HSE06@PBE run on GaPSe4 (I-4) finished: calculated E_gap = 2.36 eV
vdW-DF-C09 run on MoO6W (Pm), free-standing 2D crystal, 2 layers thick (remark: doubtful) finished: E_vac − E_VBM = 8.54 eV
HSE06@PBE run on α-germanium monosulfide, free-standing 2D crystal, 4 layers thick finished: CBM depth below vacuum = 3.35 eV [experimental value: GeS (Pnma): electron affinity 4.11 eV (photoemission ionisation energy minus band gap)]
PBE run on KYS2 (R-3m) finished: formation energy per atom = -1.92 eV/atom